Simulation summary

Q: What does r²SCAN give for MgZn3O4 (space group Cmmm)?
A: The lattice parameter a is 6.019 Å, the unit-cell parameter b is 8.513 Å, the c is 3.015 Å, the volumetric mass density is 6.113 g/cm³, the average nearest-neighbor distance ⟨dNN⟩ is 2.119 Å and the min. O–1NN distance is 2.108 Å.

Q: What does PBEsol give for baddeleyite titania?
A: The lattice parameter a is 4.780 Å, the unit-cell parameter b is 4.861 Å, the c is 5.002 Å, the volumetric mass density is 4.635 g/cm³, the average nearest-neighbor distance ⟨dNN⟩ is 1.909 Å and the β angle of the conventional unit cell is 100.1 °.
Experimentally, it has a density of 4.72 g/cm³ (akaogiite).

Q: What does HSE06 give for W2SO5 (space group P4mm) (+0.5% biaxial strain in the (110) plane)?
A: The lattice parameter a is 5.178 Å, the volumetric mass density is 5.143 g/cm³, the average nearest-neighbor distance ⟨dNN⟩ is 1.863 Å, the longest W–neighbour distance in the first coordination sphere is 2.103 Å and the (110) out-of-plane strain is 0.050 %.

Q: What does HSE06 give for Cs5ClI4 (space group Immm)?
A: The lattice parameter a is 5.383 Å, the unit-cell parameter b is 7.708 Å, the c is 27.19 Å, the volumetric mass density is 3.555 g/cm³, the average nearest-neighbor distance ⟨dNN⟩ is 3.771 Å and the average distance from Cs to its 6 nearest neighbors is 3.839 Å.

Q: What does r²SCAN give for NaCl-type cadmium selenide?
A: The lattice parameter a is 5.691 Å, the volumetric mass density is 6.897 g/cm³, the average nearest-neighbor distance ⟨dNN⟩ is 2.846 Å and the average distance from Cd to its 6 nearest neighbors is 2.846 Å.
Experimentally, CdSe (hexagonal, P63mc) has a density of 5.67 g/cm³.

Task: estimate the r²SCAN result for Hf3Si2 (space group P4/mbm) (+1% biaxial strain in the (001) plane).
Answer: lattice parameter a 7.069 Å, c 3.621 Å, volumetric mass density 10.86 g/cm³, average nearest-neighbor distance ⟨dNN⟩ 2.637 Å, min. Si–1NN distance 2.474 Å and longest Si–neighbour distance in the first coordination sphere 2.800 Å
Experimentally, unstrained Hf3Si2 (U3Si2 type, P4/mbm) has a = 7, c = 3.671 Å and a density of 10.92 g/cm³.

Task: estimate the r²SCAN+D3(BJ) result for N9 Sb1 (space group R-3) (at 4 GPa).
Answer: lattice parameter a 6.935 Å, c 17.95 Å, volumetric mass density 3.303 g/cm³, average nearest-neighbor distance ⟨dNN⟩ 1.260 Å, min. Sb–1NN distance 2.170 Å and longest Sb–neighbour distance in the first coordination sphere 2.170 Å

Task: estimate the r²SCAN result for magnesium germanium nitride (space group R3m) (+0.5% uniaxial strain along [0001]).
Answer: lattice parameter a 3.196 Å, c 16.23 Å, volumetric mass density 4.334 g/cm³, average nearest-neighbor distance ⟨dNN⟩ 1.875 Å, min. Ge–1NN distance 1.758 Å and longest Ge–neighbour distance in the first coordination sphere 1.758 Å
Experiment gives unstrained MgGeN2 (Pna21) a density of 4.41 g/cm³ (X-ray density, X-ray powder diffraction).

Q: What does r²SCAN give for PdF4 (space group I41md)?
A: The lattice parameter a is 6.580 Å, the c is 5.826 Å, the volumetric mass density is 4.804 g/cm³, the average nearest-neighbor distance ⟨dNN⟩ is 1.883 Å and the average F nearest-neighbor distance is 1.893 Å.

Task: estimate the r²SCAN result for TaMoGe2Si2 (space group C2/m).
Answer: lattice parameter a 8.789 Å, unit-cell parameter b 3.294 Å, c 6.592 Å, volumetric mass density 8.976 g/cm³, average nearest-neighbor distance ⟨dNN⟩ 2.685 Å and β angle of the conventional unit cell 112.0 °

Task: estimate the r²SCAN result for ordered Ta1.5Nb0.5VC3 (space group P4mm).
Answer: lattice parameter a 3.105 Å, c 13.10 Å, volumetric mass density 10.64 g/cm³ and average nearest-neighbor distance ⟨dNN⟩ 2.114 Å

Q: What does HSE06+D3 give for ordered MgBr0.5I1.5 (space group Pm)?
A: The lattice parameter a is 6.973 Å, the unit-cell parameter b is 4.084 Å, the c is 7.048 Å, the volumetric mass density is 4.213 g/cm³, the average nearest-neighbor distance ⟨dNN⟩ is 2.806 Å and the β angle of the conventional unit cell is 90.46 °.

Task: estimate the r²SCAN result for Ag2 Cd1 Se4 Sn1 (space group I-42m).
Answer: lattice parameter a 6.009 Å, c 12.42 Å, volumetric mass density 5.647 g/cm³ and average nearest-neighbor distance ⟨dNN⟩ 2.598 Å
As measured, Ag2 Cd1 Se4 Sn1 (orthorhombic, Cmc21) has a density of 5.821 g/cm³ (X-ray density).

Task: estimate the r²SCAN+D3(BJ) result for TiWS2Se2 (space group P-3m1) (at 6 GPa).
Answer: lattice parameter a 3.303 Å, c 11.26 Å, volumetric mass density 7.087 g/cm³, average nearest-neighbor distance ⟨dNN⟩ 2.449 Å and W-site bond length averaged over the 6 nearest neighbours 2.412 Å

Task: estimate the r²SCAN result for barium hexafluoroiridate(IV) (space group R-3m) (-1.5% biaxial strain in the (11-20) plane).
Answer: lattice parameter a 7.444 Å, c 7.141 Å, volumetric mass density 6.346 g/cm³, average nearest-neighbor distance ⟨dNN⟩ 2.036 Å, min. Ba–1NN distance 2.717 Å and longest Ba–neighbour distance in the first coordination sphere 2.841 Å

Task: estimate the r²SCAN+D3(BJ) result for 1T-platinum diselenide (+1.5% uniaxial strain along [11-20]).
Answer: lattice parameter a 3.734 Å, c 5.154 Å, volumetric mass density 9.334 g/cm³, average nearest-neighbor distance ⟨dNN⟩ 2.511 Å, min. Pt–1NN distance 2.511 Å and longest Pt–neighbour distance in the first coordination sphere 2.522 Å
In the lab, unstrained PtSe2 (1T bulk, P-3m1) shows a = 3.727 Å. In the lab, unstrained PtSe2 (P-3m1) shows a density of 9.53 g/cm³.

Task: estimate the PBEsol result for RbLi2Sb (space group R-3m).
Answer: lattice parameter a 4.753 Å, c 17.93 Å, volumetric mass density 3.141 g/cm³ and average nearest-neighbor distance ⟨dNN⟩ 2.910 Å

Task: estimate the r²SCAN result for B1 In3 N2 P2 (space group P-4m2) (-0.75% biaxial strain in the (001) plane).
Answer: lattice parameter a 3.526 Å, c 10.71 Å, volumetric mass density 5.554 g/cm³, average nearest-neighbor distance ⟨dNN⟩ 2.127 Å, min. B–1NN distance 2.059 Å and longest B–neighbour distance in the first coordination sphere 2.059 Å

Q: What does r²SCAN give for Ti3V3C2N4 (space group P3m1)?
A: The lattice parameter a is 2.961 Å, the c is 14.52 Å, the volumetric mass density is 5.668 g/cm³ and the average nearest-neighbor distance ⟨dNN⟩ is 2.075 Å.

Q: What does r²SCAN give for Ti1 V4 W1 (space group F-43m)?
A: The lattice parameter a is 6.999 Å, the volumetric mass density is 8.437 g/cm³ and the average nearest-neighbor distance ⟨dNN⟩ is 2.613 Å.

Q: What does PBEsol give for Pb3 Se1 Sn2 Te4 (space group R3m)?
A: The lattice parameter a is 4.463 Å, the c is 54.68 Å, the volumetric mass density is 7.649 g/cm³ and the average nearest-neighbor distance ⟨dNN⟩ is 3.133 Å.

Task: estimate the r²SCAN result for rhombohedral alite (tricalcium silicate) (+0.5% uniaxial strain along [0001]).
Answer: lattice parameter a 7.111 Å, c 25.27 Å, volumetric mass density 3.083 g/cm³, average nearest-neighbor distance ⟨dNN⟩ 1.953 Å, min. Si–1NN distance 1.621 Å and longest Si–neighbour distance in the first coordination sphere 1.659 Å
Experiment gives unstrained Ca3SiO5 (R, R3m) a = 7.057, c = 24.974 Å (single crystal, stabilized with Sr, single-crystal X-ray diffraction). Experiment gives unstrained Ca3SiO5 (hexagonal, R3m) a density of 3.224 g/cm³.

Q: What does r²SCAN give for Cu1 Ir2 Zn1 (space group C2/m)?
A: The lattice parameter a is 8.575 Å, the unit-cell parameter b is 2.718 Å, the c is 4.707 Å, the volumetric mass density is 15.82 g/cm³, the average nearest-neighbor distance ⟨dNN⟩ is 2.618 Å and the β angle of the conventional unit cell is 100.8 °.

Task: estimate the r²SCAN result for Sn2OFBr (space group Cmme).
Answer: lattice parameter a 5.683 Å, unit-cell parameter b 12.61 Å, c 5.717 Å, volumetric mass density 5.712 g/cm³, average nearest-neighbor distance ⟨dNN⟩ 2.487 Å and average distance from Br to its 6 nearest neighbors 3.346 Å

Task: estimate the r²SCAN result for C40 tantalum digermanide (at 10 GPa).
Answer: lattice parameter a 4.866 Å, c 6.660 Å, volumetric mass density 11.90 g/cm³, average nearest-neighbor distance ⟨dNN⟩ 2.619 Å, min. Ge–1NN distance 2.612 Å and longest Ge–neighbour distance in the first coordination sphere 2.838 Å
As measured, TaGe2 (CrSi2 type, P6222) at ambient pressure has a = 4.943 Å and a density of 11.392 g/cm³ (X-ray density).

Q: What does r²SCAN give for Al1 Ga1 Se1 Te2 (space group Cm)?
A: The lattice parameter a is 13.88 Å, the unit-cell parameter b is 4.065 Å, the c is 5.950 Å, the volumetric mass density is 4.766 g/cm³, the average nearest-neighbor distance ⟨dNN⟩ is 2.513 Å and the average distance from Te to its 2 nearest neighbors is 2.599 Å.

Task: estimate the r²SCAN result for YScIrNi (space group F-43m).
Answer: lattice parameter a 6.592 Å, volumetric mass density 8.922 g/cm³ and average nearest-neighbor distance ⟨dNN⟩ 2.854 Å

Q: What does r²SCAN give for C1 Ge5 Si2 (space group Cmm2)?
A: The lattice parameter a is 7.495 Å, the unit-cell parameter b is 7.560 Å, the c is 5.322 Å, the volumetric mass density is 4.750 g/cm³ and the average nearest-neighbor distance ⟨dNN⟩ is 2.177 Å.

Task: estimate the r²SCAN result for Cu1 Nb1 Ni6 (space group Cmmm) (at 2 GPa).
Answer: lattice parameter a 5.083 Å, unit-cell parameter b 6.983 Å, c 5.088 Å, volumetric mass density 9.354 g/cm³, average nearest-neighbor distance ⟨dNN⟩ 2.482 Å and min. Cu–1NN distance 2.484 Å

Task: estimate the r²SCAN result for Hf1 Lu2 N3 (space group P-3m1).
Answer: lattice parameter a 3.282 Å, c 8.087 Å, volumetric mass density 12.56 g/cm³, average nearest-neighbor distance ⟨dNN⟩ 2.301 Å and average distance from Hf to its 6 nearest neighbors 2.271 Å

Task: estimate the HSE06+D3 result for tetrafluorosilane (space group I-43m) (at 2 GPa).
Answer: lattice parameter a 5.156 Å, volumetric mass density 2.522 g/cm³, average nearest-neighbor distance ⟨dNN⟩ 1.562 Å, min. Si–1NN distance 1.562 Å and longest Si–neighbour distance in the first coordination sphere 1.562 Å
Experiment gives SiF4 (I-43m) at ambient pressure a = 5.41 Å (128 K). Experiment gives SiF4 (cubic, I-43m) at ambient pressure a density of 2.12 g/cm³.

Task: estimate the HSE06 result for ordered BeSn0.5Si0.5As2 (space group I-4).
Answer: lattice parameter a 5.465 Å, c 10.96 Å, volumetric mass density 4.716 g/cm³, average nearest-neighbor distance ⟨dNN⟩ 2.313 Å and average distance from Be to its 4 nearest neighbors 2.269 Å